Simulation summary

CsKTlSb (Amm2) | r²SCAN+rVV10 | distance to the next valence band: 0.28 eV
Cs2MnAuBr6 (I4/mmm) | r²SCAN+U+rVV10 shifted to the HSE06 gap | refractive index at long wavelengths: 2.52 | electronic permittivity: 6.33 | refractive index at 589 nm: 1.65 | birefringence at long wavelengths: 0.588 | birefringence at 589 nm: 0.378 | onset of direct absorption at 1 per μm: 1.02 eV
Cs2BeSe2 (Cmmm) | r²SCAN+rVV10 | hole mass (along c): 0.63 m_e | hole mass (along b): 4.2 m_e | hole mass (along a): 5.5 m_e
ScPd2Si (Pnma) | r²SCAN | permittivity at 633 nm (ε1): 0.35 | permittivity at 633 nm (ε2): 21
Fe4As3 (C2/m) | r²SCAN | volume: 14.5 Å³ per atom
La2CoInSn (P4/mmm) | r²SCAN | interband ε2 (3 eV): 15 | interband ε2 (5 eV): 7.6
Fr2RuCl6 (Fm-3m) | r²SCAN+rVV10 | energy above hull: 0.0 meV/atom | density: 4.65 g/cm³
AgBi5Nb4O18 (Cm) | r²SCAN | hole mass (along a): 1.8 m_e
BaSr5S6 (C2/m) | r²SCAN+rVV10 | energy above hull: 11 meV/atom | cohesive energy: 5.01 eV/atom | density: 3.78 g/cm³
LaNiGa2 (Cmmm) | r²SCAN | interband ε2 (0.5 eV): 39 | interband ε2 (0.75 eV): 34 | interband ε2 (1 eV): 28 | interband ε2 (1.25 eV): 21 | interband ε2 (1.5 eV): 20 | interband ε2 (2 eV): 15
C9H6BrNO (C2/c) | r²SCAN+rVV10 | electrons per atom (filled shells, N 2p): 3.6 | band centre from the valence band top (filled shells, N 2p): -4.42 eV | electrons per atom (filled shells, Br 4p): 5.0 | band centre from the valence band top (filled shells, Br 4p): -2.77 eV
Ni5GaP (P4/mmm) | r²SCAN | reflectance (450 nm): 55 % | reflectance (550 nm): 61 % | reflectance (633 nm): 63 % | reflectance (650 nm): 64 %
ScMo2Al (F-43m) | r²SCAN | volume: 16.5 Å³ per atom
SrZn4Sn3 (P4/mmm) | r²SCAN | quadrupole coupling size (Zn): 6.14 MHz | highest NQR line (Zn): 1.78 MHz
Bi4GeTe6S (P-3m1) | r²SCAN+rVV10 | distance to the next valence band: 0.13 eV
CaSnN2 (I-42d) | HSE | calculated band gap: 2.31 eV [experimental value: CaSnN2 (R-3m): band gap 2.3 eV (UV-vis diffuse reflectance)]
RaGdMn2O5 (P4/mmm) | r²SCAN+U | nearest neighbours (Mn–O): 2.02 Å | nearest neighbours (Gd–O): 2.45 Å | nearest neighbours (Ra–O): 2.81 Å
MgZrCu4 (F-43m) | r²SCAN | bulk modulus: 128 GPa
Li3LaU2Se6 (C2/m) | r²SCAN | mean Bader basin volume (Li): 4.3 Å³ | mean Bader basin volume (La): 21.9 Å³ | mean Bader basin volume (U): 22.4 Å³ | mean Bader basin volume (Se): 37.1 Å³
KBiW2O8 (C2/c) | r²SCAN shifted to the HSE06 gap + SOC | refractive index at 589 nm (nearly perpendicular to the ab plane): 2.29 | refractive index at 589 nm (at 4° from a): 2.30 | refractive index at 589 nm (along b): 2.38
NpP2S7 (Fddd) | r²SCAN+rVV10 | nearest neighbours (P–S): 2.01 Å | nearest neighbours (Np–S): 2.78 Å
Ca2IrPt3Sn4 (P-4m2) | r²SCAN | calculated band gap: 0.00 eV
Mg4TiIn5 (P4/mmm) | r²SCAN | states at the Fermi level per eV per atom of its element (Ti 3d): 1.12 | states at the Fermi level per eV per atom of its element (In 5s): 0.080 | states at the Fermi level per eV per atom of its element (In 5p): 0.40
Sr2NiRhO6 (I4/m) | r²SCAN+U | quadrupole coupling size (Ni): 6.11 MHz | highest NQR line (Ni): 3.06 MHz | field gradient Vzz (Rh): 1.46 ×10²¹ V/m² | field gradient's asymmetry (Rh): 0.29